Calculated properties

PBEsol predicts that Mg₂SiO₄ (space group Pbam) has a mean atomic volume of 9 A^3/atom. As measured, Mg2SiO4 (Pnma) has a volume of 10.37 Å³/atom (295 K, diffraction).
rVV10 predicts that ordered PbGeSe₁.₅Te₁.₅ (space group Cm) (constrained to the Pb₂Si₂Se₃Te₃ lattice) has a near-Fermi-level density of states (DOS, window half-width ≈ 0.2 eV) of 0.523 states/eV per atom.
PBE+D3(BJ) gives ordered GaTe₀.₁₂₅Se₀.₈₇₅ (space group P3m1) (+1% uniaxial deformation along [112̄0]) a mean atomic volume of 25 A^3/atom.
PBE predicts that NiPt₃Ge₂Si₂ (space group Pm) (under biaxial strain of -1.5% in the (001) plane) has a near-Fermi-level density of states (DOS, window half-width ≈ 0.2 eV) of 0.301 states/eV per atom, a total energy per atom referenced to zero strain of 5.343 meV atom⁻¹ and an average of the two in-plane principal stresses (tension taken as positive) of -3.675 GPa.
PBE predicts that intermetallic Ag₃CuIn₂Sn₂ (space group Pm) (under biaxial strain of +2.4% in the (100) plane) has an a-axis lattice constant of 5.605 Å, a b-axis lattice constant of 4.510 Å, a c of 6.912 Å, a ρ_calc of 8.123 g/cm3, an average nearest-neighbour interatomic distance of 2.792 Å and a shortest Sn–X distance (X in the first shell) of 2.763 Å.
PET-OMat-S (machine-learned potential) predicts that Ti3W3C5 (space group Cm) (+2.4% biaxial strain in the (001) plane) has a total energy per atom referenced to zero strain of 17.07 meV atom⁻¹ and an average of the two in-plane principal stresses (tension taken as positive) of 10.10 GPa.
PET-OMAD-S+D3(BJ) (machine-learned potential) predicts that InPS4 (space group I-4) has a frequency of the lowest Γ-point optical mode (negative values denote imaginary frequencies) of 85.28 1/cm.
r2SCAN gives Hg₂GeSe₄ (space group Aem2) (remark: doubtful: it includes the strain energy of another functional's geometry) an E_form of -0.2 eV atom⁻¹.
PBE predicts that intermetallic NiAl₇ (space group C2/m) (under biaxial strain of -1.5% in the (001) plane) (remark: doubtful: the k-mesh, or the interpolation on it, may be too coarse) has a near-Fermi-level density of states (DOS, window half-width ≈ 0.2 eV) of 0.395 states/eV per atom.
SCC-DFTB (tight binding) gives C (space group Ia-3) an average electron effective mass of 0.54 mₑ. As measured, C (diamond, Fd-3m) has an electron mass of 0.386 m_e (single crystal, conductivity, time-resolved cyclotron resonance).
PBEsol gives simple cubic Si a mean atomic volume of 16 A^3/atom. In the lab, Si (Fd-3m) shows a volume of 20.02 Å³/atom (diffraction).
PBE gives the sodium bismuth selenide NaBiSe₂ (space group R3̄m) a mean atomic volume of 28 A^3/atom.
PBEsol predicts that Co2NiCu (space group R3m) (+1.6% biaxial strain in the (10-10) plane) has a near-Fermi-level density of states (DOS, window half-width ≈ 0.2 eV) of 0.896 states/eV per atom, a mean carrier speed at the Fermi energy of 3.216 10⁵ m/s, a spin polarization near the Fermi level of -60.84 %, a largest atomic spin magnetic moment of 1.618 Bohr magnetons, a total energy per atom referenced to zero strain of 6.198 meV atom⁻¹ and an average of the two in-plane principal stresses (tension taken as positive) of 5.743 GPa.
LDA gives Sn₅SiGe₆ (space group P3m1) (under biaxial strain of -3% in the (112̄0) plane) a mean atomic volume of 25 A^3/atom.
CHGNet 0.3.0 (machine-learned potential) predicts that the sodium vanadium osmium oxide Na₂VOsO₆ (space group R3̄) has a Voigt–Reuss–Hill shear modulus of 32.70 GPa, an aggregate Young's modulus Y (VRH) of 90.10 GPa, a C11 of 200.1 GPa, a C12 of 89.30 GPa, a C13 of 82.83 GPa and a C33 of 195.3 GPa.
PBEsol gives intermetallic Ti₅CoAl₁₀ (space group P4mm) a mean atomic volume of 15 A^3/atom.